DFT results

[WC] ordered W0.25Mo0.75Te2 in Pm: DOS near EF (about ±0.4 eV) = 0.347 states/eV per atom
[PBE+D3(BJ)] CsRbGeF6 in F-43m: volume = 20 Å3/atom
[DFT (PBEsol)] ordered Cd0.5Zn0.5Se (11-20) in P3m1, 4.1 Å film: E_surf = 0.3 J/m2
[hybrid DFT (HSE06)] Cu2O (copper oxide) in Pn-3m, (111) facet, 4.9 Å film: calculated Eg = 2.0 eV [experiment: bulk Cu2O (cuprite, Pn-3m): band gap 2.17 eV]
[DFT (PBEsol)] ordered CoGe0.125Si0.875 in R3, platinum on the cobalt site (PtCo) (site 4 of 4), 1 in 16: calculated energy gap between occupied and unoccupied states = 0.000 eV
[DFT (r2SCAN)] Au2InSnBi2 in R3m, (11-20) surface, 9.4 Å film: DOS near EF (about ±0.2 eV) = 0.491 states/eV per atom
[rSCAN] half-Heusler MgCuBi in F-43m, tellurium on the bismuth site (TeBi), 1 in 8: DOS near EF (about ±0.4 eV) = 0.183 states/eV per atom
[HSE06@PBE] wurtzite CdTe (11-20) in P63mc, 9.3 Å film: conduction band minimum below the vacuum level = 3.7 eV [experiment: CdTe (zinc blende, F-43m): electron affinity 4.3 eV]
[DFT (PBEsol)] Sr2GaTaO6 in I4/m, N substituting for O (4-fold site), 1 in 18: total spin moment ms of the cell = 1 μ_B, maximum local spin moment = 0.507 μ_B
[DFT (r2SCAN)] TiCoBi intermetallic in F-43m, (110) facet, 10.5 Å film: E_surf = 1.5 J/m2
[RPBE] ordered AlAs0.5Sb0.5 in R3m, neutral aluminum vacancy (VAl) (next to 3 As and 1 Sb), under +1.5% of biaxial strain in the (0001) plane ({111} on the underlying cubic axes), 52-atom cell: calculated widest band gap in the vicinity of the Fermi level = 0.795 eV, calculated energy gap between occupied and unoccupied states = 0.000 eV
[DFT (PBE)] W2MoGeSi5 (010) in Cm, 4.6 Å film: work function = 4.5 eV
[WC] AlCu intermetallic in P4/mmm, (110) facet, 7.9 Å film (remark: doubtful: it includes the strain energy of another functional's geometry): E_surf = 1.4 J/m2
[hybrid DFT (HSE06)] KNaTaAsO6 in F-43m (remark: doubtful: it includes the strain energy of another functional's geometry): energy of mixing ΔE_mix (reference states: Na2TaAsO6 and K2TaAsO6, both in space group R-3) = 8.389 meV atom⁻¹
[HSE06@PBE] monoclinic InNbO4 (001), 7.8 Å film: calculated min. direct gap = 4.275 eV
[DFT (PBE)] CoCu3 intermetallic in Cmcm, (001) facet, 3.5 Å film: calculated Eg = 0.0 eV
[rigid-ion Morse (force field)] ordered Sn0.5Ge0.5O2 (010) in P21212, 7.7 Å film: E_surf = 1.8 J/m2
[r2SCAN+D3(BJ)-ATM] Sc3InN4 in C2/m, neutral Sc vacancy (site 2 of 4), 32-atom cell (remark: doubtful: the moment doesn't fit the electron count, so bands are partly filled on this k-mesh): total spin moment ms of the cell = 1.756 μ_B, maximum local spin moment = 0.327 μ_B
[hybrid DFT (HSE06)] ordered Zr0.25Hf0.25Ti0.5O2 in P2 (remark: doubtful: it includes the strain energy of another functional's geometry): energy of mixing ΔE_mix (reference states: ZrTi3O8 and ZrHf3O8, both in space group C222) = 8.374 meV atom⁻¹
[DFT (PBEsol)] Cu3O4 (copper oxide) in Fd-3m: volume = 10 Å3/atom
[DFT (r2SCAN)] ordered Zr0.25Ti0.75Si2 in Amm2, germanium on the silicon site (GeSi) (next to 2 Si and 4 Ti), 6.25% Ge: lattice parameter a = 7.187 Å, cell length b = 3.576 Å, c-axis length = 13.99 Å, average distance from the dopant site to its 6 nearest neighbors = 2.542 Å, ΔV_atom/V_atom = 0.903 %
[hybrid DFT (HSE06)] ordered Ga0.5Al0.25In0.25P in Pm: calculated Eg = 2.0 eV
[DFT (PBEsol)] ordered Ti0.75Zr0.25O2 in Pmm2, neutral zirconium vacancy (VZr), 48-atom cell: average outward movement of the atoms coordinating the defect site = 0.359 Å, largest displacement magnitude among host-lattice atoms = 1.133 Å
[PBEsol0] MgCaO2 (magnesium calcium oxide) in R-3m: calculated widest band gap in the vicinity of the Fermi level = 6.739 eV, calculated energy gap between occupied and unoccupied states = 6.739 eV